rubidium cadmium trichloride (RbCdCl3) (No. 194) (-1.5% (10-10) biaxial strain) was studied in r2SCAN, where its calculated E_gap equals 4.21 eV. RuNi2Si3 (No. 123) (using the RuNi2Ga3 cell parameters) was studied in HSE06, where its calculated E_gap equals 0.00 eV. Ru2AlSi2 (P-3m1) was studied in HSE06, where its calculated E_gap equals 0.00 eV. Fr2KBiH2F4 (I4/mmm) was studied in DD-r²SCANH+SOC, where its calculated E_gap equals 4.30 eV. Pt2InF8 (No. 12) (+1% (010) biaxial strain) was studied in HISS, where its calculated E_gap equals 0.00 eV. Within mBEEF, CoAgSn4 (No. 123) is found to have a calculated E_gap of 0.00 eV. Mg2Zn2S3Se (No. 6) was studied in HSE06, where its calculated E_gap equals 3.39 eV. Within r2SCAN, Ti3Ir2Pt (No. 123) (+2.4% (001) biaxial strain, out-of-plane dimension fixed) is found to have a calculated E_gap of 0.00 eV. TaVGa2 (Amm2) was studied in r2SCAN, where its calculated E_gap equals 0.00 eV. MgV2S6 (No. 12) (-3% (001) biaxial strain) was studied in HSE06, where its calculated E_gap equals 1.43 eV. Within LAK, Ba2IrAgN (No. 123) is found to have a calculated E_gap of 0.00 eV. dibismuth tritelluride (Bi2Te3) (No. 8) was studied in HSE06+D3(BJ), where its calculated E_gap equals 0.72 eV. In experiments on Bi2Te3 (phase not stated), the band gap is 0.13 eV (single crystal, 298 K, indirect, from absorption edge shape, optical transmission). Cs2ClBr (P4/mmm) was studied in r²SCANh, where its calculated E_gap equals 5.71 eV. SnGeSi4 (No. 156) (uniaxially strained by -1.6% along [0001]) was studied in PBEsol, where its calculated E_gap equals 0.00 eV. Within HSE06, GaAl2N3 (No. 164) is found to have a calculated E_gap of 4.30 eV. When GaAl2N3 (alloy, P63mc) is measured, the band gap is 4.87 eV (film, optical transmittance and reflectance). MgInGaHfO6 (No. 146) was studied in RS-DDH, where its calculated E_gap equals 5.36 eV. Within HSE12s, Cd3Pt4Zn (I4/mmm) is found to have a calculated E_gap of 0.00 eV. carborundum (SiC) (No. 12) (uniaxially strained by -3.6% along [100]) was studied in TPSS (remark: doubtful: the gap is so narrow that the bands may be crossed or inverted), where its calculated E_gap equals 0.10 eV. As measured, unstrained SiC (6H) has a band gap of 3.0 eV (approximate value). Within HSE06, InAlSe3 (Cc) is found to have a calculated E_gap of 2.11 eV. Pd6Ge2Si (P-62m) was studied in HSE06, where its calculated E_gap equals 0.00 eV. zinc aluminum selenide (ZnAl2Se4) (No. 121) (+1% (110) biaxial strain) was studied in HSE06, where its calculated E_gap equals 2.93 eV. Experiment gives unstrained ZnAl2Se4 (I-4) a band gap of 3.5 eV (single crystal, 298 K). Ge8SnSi (Cm) was studied in PBEsol, where its calculated E_gap equals 0.00 eV. Within r²SCANh, Li2MgGeTe4 (I-4) (+2% biaxial strain in the (001) plane, other dimensions held) is found to have a calculated E_gap of 1.97 eV. In4AlGaN6 (No. 6) (+2% [100] uniaxial strain, lateral dimensions fixed) was studied in DD-r²SCANH, where its calculated E_gap equals 1.31 eV. Within OFR2, Au2In2B (No. 71) is found to have a calculated E_gap of 0.00 eV. InTaTe4 (P2/c) was studied in r2SCAN, where its calculated E_gap equals 0.00 eV. Within HSE06, ZrTiPt2Si2 (No. 115) (-4.5% (001) biaxial strain) is found to have a calculated E_gap of 1.42 eV. ZnIn3BiTe4 (No. 1) was studied in PBEsol, where its calculated E_gap equals 0.50 eV. cinnabar cadmium(II) telluride (+2.4% (10-10) biaxial strain) was studied in r²SCANh, where its calculated E_gap equals 1.07 eV. In experiments on unstrained CdTe (sphalerite, F-43m), the band gap is 1.5 eV (at Γ). Within SCAN, HfRuAl2 (F-43m) (remark: doubtful: the gap is so narrow that the bands may be crossed or inverted) is found to have a calculated E_gap of 0.10 eV. Within DD-r²SCANH, Li2InGaSe4 (No. 82) (uniaxially strained by +3% along [001]) is found to have a calculated E_gap of 3.40 eV. Within DD-r²SCANH, PbSWO6 (P3) is found to have a calculated E_gap of 5.12 eV.